PET-OMat-S+D3(BJ) (machine-learned potential) run on AlIn₂PAs₂ [I4̄m2] finished: formation energy = -0.25 eV per atom
PBE run on SnPb₆Se₇ [I4/mmm], uniaxial [001] strain of +1% finished: lattice constant a = 4.378 Å, lattice constant c = 43.81 Å, density = 7.573 g/cm³, mean distance to the nearest neighbour = 3.089 Å, shortest distance from Se to its first shell of neighbours = 3.063 Å, longest distance from Se to its first shell of neighbours = 3.178 Å
HSE06@PBE run on GeSi₅N₈ [I4̄] finished: calculated band gap = 5.17 eV
LDA run on HgSnSeTe [R3m] finished: density of states within about 0.2 eV of the Fermi level = 0.340 states/eV per atom, mean Fermi velocity = 7.484 10⁵ m/s
PBE run on TiSc₂SrO₆ [R32] finished: volume = 13.0 Å³ per atom
HSE06@PBE run on YTaO4 [C2/m], -3% uniaxial strain along [100] finished: calculated smallest direct gap = 6.050 eV [lab value: unstrained YTaO4 (C2/c): band gap 5.0 eV (transmittance)]
r2SCAN run on Zn₂Na₂CSe [P4mm], uniaxial [110] strain of +3% finished: mean electron effective mass = 0.15 electron masses
PBE run on SrKCO₃F [P6̄m2], uniaxial [0001] strain of +1.5% finished: volume = 16.8 Å³ per atom [lab value: unstrained SrKCO3F (P-6m2): volume 16.07 Å³/atom (293 K, diffraction)]
PET-OMat-S (machine-learned potential) run on Co₄Ir₂TaW [Amm2] finished: bulk modulus = 268 GPa
PBE run on Sn₂MgO₃ [P2₁/m] finished: volume = 20.1 Å³ per atom
PBE run on Ga₃AlCu₄O₈ [P3̄m1], +2.4% (0001) biaxial strain finished: calculated smallest direct gap = 1.495 eV
PBEsol run on B₃AsSb₂ [P3m1] finished: shear modulus (Hill average) = 97.30 GPa, Young's modulus (Hill average) = 227.3 GPa, elastic constant C11 = 254.9 GPa, elastic constant C12 = 51.61 GPa, elastic constant C13 = 28.73 GPa
PBEsol run on rocksalt SrS finished: density = 3.739 g/cm³, mean distance to the nearest neighbour = 2.984 Å, lattice constant a = 5.968 Å, mean distance from the S site to its 6 nearest neighbours = 2.984 Å [lab value: density 3.643 g/cm³, a = 6.02 Å]
PBE0 run on InBN₂ [P3m1] finished: calculated band gap = 2.63 eV
rev-vdW-DF2 run on WMoSSe₃ [P3m1], ε = +3% along [0001], all other strain components zero finished: hole mass (harmonic mean over directions) = 1.029 m_e, energy relative to the unstrained cell = 2.059 meV/atom, uniaxial stress, positive in tension = 1.153 GPa
PBE run on ZnPb₂Se₃ [P3̄m1] finished: formation energy = -0.47 eV per atom